| Crystal | Symmetry | Case | Theory | Result | measured |
|---|---|---|---|---|---|
| Cr3Si-type AlMo3 | - | - | PBE | shear modulus 122.3 GPa; Young's modulus 310 GPa | - |
| KLu2AuO4 | P-3m1 | gap: HSE06, wavelength: 589, thickness: 500 | r²SCAN+rVV10 with independent particles and HSE06's gap, where absorption reaches 1 per μm | photon energy at which absorption reaches 1 per μm 3.66 eV | - |
| H2Cl2O5 | P21/m | - | r²SCAN+D4 | formation energy -0.24 eV per atom | - |
| thallium manganese trifluoride (TlMnF3) | #221 | - | HSE06 | calculated band gap 4.46 eV | - |
| Al2BiLaO6 | #146 | - | HSE06 | formation energy -2.75 eV per atom | - |
| Co2As2O7 | #146 | nonmagnetic calculation | r²SCAN+U | density 4.63 g/cm³ | - |
| K4TiMn2As4 | P-42c | - | r²SCAN+rVV10 | largest atomic moment 4.17 μB; magnetisation 0.00 T; lead of parallel spins over the best other order -174 meV per magnetic atom | - |
| Th4BC3 | #221 | - | r2SCAN | density 10.33 g/cm³; energy above competing phases 154 meV/atom; cohesive energy 6.89 eV/atom; states at Fermi level 0.62 per eV per atom | - |
| bismuth(III) bromide (BiBr3) | #12 | - | HSE06 | calculated band gap 3.50 eV | - |
| cubic Laves phase Rh2Y | - | - | r2SCAN | volume 17.6 Å³ per atom | volume 17.56 Å³/atom (diffraction) |
| CoFeVO5 | C2/m | - | r²SCAN+U | formation energy -1.88 eV per atom | - |
| AlPd4 | #87 | - | PBE | volume 15.0 Å³ per atom | - |